Simulation summary

GGA-PBEsol run on Na3BrI2 in P4/mmm finished: ΔE_f = -1.35 eV atom⁻¹
PBE+D3(BJ) run on LuTe in P63/mmc finished: calculated band gap = 0.00 eV
GGA-PBE run on zirconium iron boride Zr2FeB2 in P4/mbm, +1.2% shear strain between [001] and [100] finished: mean nearest-neighbor separation = 2.218 Å, minimum distance from Zr to its nearest neighbors = 2.487 Å, longest Zr bond length in the first coordination shell = 2.517 Å
GGA-PBE run on ordered Sn0.5Ge0.5Se0.5Te0.5 in P4mm finished: ΔE_f = -0.26 eV atom⁻¹
HSE06@PBE run on rubidium platinum sulfide Rb2PtS2 in Immm, -3.6% uniaxial strain along [100], other dimensions held finished: calculated band gap = 2.37 eV
GGA-PBEsol run on Ag-Ni-In compound Ag3Ni2In in P-6m2, +1% biaxial strain in the (0001) plane (remark: doubtful) finished: strain energy per atom = 1.794 meV/atom
r2SCAN meta-GGA run on Mg2TiSiO6 in R-3, R-3 order with 100% unlike pairs finished: energy relative to the ordered R3 structure = 9.786 meV/atom
GGA-PBE run on nickel bromide NiBr2 in R-3m finished: highest spin moment of any atom = 1.403 μB [expt.: ordered moment 2 μB (for Ni)]
LDA (VWN)+U run on CoCl2, sheet, +4% uniaxial strain along a shortest lattice vector, other dimensions held finished: calculated band gap = 2.70 eV
DFT-LDA run on Ti3CN2 in P21/m, -3% biaxial strain in the (001) plane finished: density of states within about 0.4 eV of the Fermi energy = 0.320 states/eV per atom, strain energy per atom = 35.67 meV/atom, half-trace of the in-plane stress tensor (compression negative) = -21.51 GPa
Stillinger-Weber (force field) run on alpha-GaN, +3.6% biaxial strain in the (0001) plane finished: strain energy per atom = 36.63 meV/atom, half-trace of the in-plane stress tensor (compression negative) = 13.70 GPa
GGA-PBE run on Au-In-Sn compound Au3In4Sn2 in P3m1 finished: density of states within about 0.2 eV of the Fermi energy = 0.351 states/eV per atom